First-principles data

Within DFT (LDA), K2GaYO4 (P2/m, #10) is found to have an electron effective mass of 0.34 m_0.
MgZn3Te3Se (Amm2) was studied in AK13, where its hole effective mass (harmonic mean over directions) equals 0.433 m_0.
Li2MgI4 (C2/m, #12) was studied in DFT-PBEsol (remark: doubtful), where its electron effective mass equals 0.56 m_0.
FePSe (Pmn2_1, #31) was studied in r2SCAN+rVV10, where its density of states within about 0.2 eV of the Fermi energy equals 0.143 states/eV per atom, its spin polarisation in the vicinity of the Fermi level equals -17.63 % and its maximum spin magnetic moment on a single atom equals 0.880 Bohr magnetons.
BaCa3ZnTe5 (Cm) was studied in DFT-PBEsol, where its ΔHf equals -1.3 eV atom⁻¹.
Cd5SSeTe3 (R3m) was studied in Stillinger-Weber (force field), where its mean atomic volume equals 31 Å3/atom.
Within PET-OMAD-S (machine-learned potential), MgCu4Sn (F-43m) (remark: without LO-TO splitting) is found to have an ω_max(Γ) of 308 cm-1.
Within mBEEF, Fe3Ge (Pm-3m, #221) is found to have a mean atomic volume of 12 Å3/atom. As measured, Fe3Ge (P63/mmc) has a volume of 12.21 Å³/atom (diffraction).
Within DFT-PBEsol, Zr2TiSiO8 (Imm2, #44) is found to have a hole effective mass (harmonic mean over directions) of 1.761 m_0.
Within optB86b-vdW, CaPtAs2O8 (C2/m, #12) ((001) plane strained biaxially by +2%) is found to have a calculated minimum vertical band gap of 1.538 eV.
W2TiMoS8 (Pmm2, #25) was studied in DFT-HSE06 (remark: doubtful: it includes the strain energy of another functional's geometry), where its ΔHf equals -1.0 eV atom⁻¹.
Within HSE06+D3, LaH2Br (R-3m, #166) (under 6 GPa pressure) is found to have a relative volume variation of -12.65 %.
Within PET-OMAD-S (machine-learned potential), RuRh3 (Pmmm, #47) (remark: without LO-TO splitting) is found to have an ω_max(Γ) of 234 cm-1.
Within PBEsol+DMFT, Zr2Co2Sn (Cmmm, #65) is found to have a largest long-lived d-shell local moment in the paramagnetic state of 0.171 Bohr magnetons, a largest instantaneous d-shell moment m_inst of 1.422 Bohr magnetons and a mass enhancement factor of 1.220.
VB (vanadium monoboride) (Pnma, #62) was studied in HISS, where its lowest ω_opt(Γ) (< 0 if imaginary) equals 262.5 cm-1.
Within DFT-r2SCAN, InGaAl4P6 (P3m1, #156) ((0001) plane strained biaxially by -2%) is found to have a mean atomic volume of 21 Å3/atom.